Calculated properties

Q: What does GFN1-xTB (tight binding) give for Ga2Al2SbAs3 (Fmm2)?
A: The cell volume per atom is 23.9 Å3/atom.

Task: estimate the PBE+D3(BJ) result for In4S2SeTe (#156) (biaxially strained by -1.5% in the (0001) plane).
Answer: cell volume per atom 28.6 Å3/atom

Task: estimate the PBE result for AuNiSe2 (#38) (under 3 GPa).
Answer: cell volume per atom 21.0 Å3/atom

Q: What does PET-OMat-S (machine-learned potential) give for MnCoP (P-62m) (-1.2% biaxial strain in the (0001) plane)?
A: The cell volume per atom is 11.2 Å3/atom.
Measurements on unstrained MnCoP (Pnma) find a volume of 11.64 Å³/atom (diffraction).

Q: What does PBEsol give for Ag3Ni (#123) (uniaxially strained by -1.5% along [110])?
A: The cell volume per atom is 15.0 Å3/atom.

Task: estimate the PET-MAD-S 1.6 (machine-learned potential) result for NaAlMo2O8 (P2).
Answer: cell volume per atom 10.9 Å3/atom
When NaAlMo2O8 (C2/c) is measured, the volume is 14.07 Å³/atom (diffraction).

Task: estimate the PET-OMAD-S (machine-learned potential) result for F2O9Pb2Ti4 (#12).
Answer: cell volume per atom 12.3 Å3/atom

Task: estimate the MACE-MPA-0 (machine-learned potential) result for HfNbO8Ti2 (#47) (biaxially strained by +1% in the (100) plane).
Answer: cell volume per atom 11.8 Å3/atom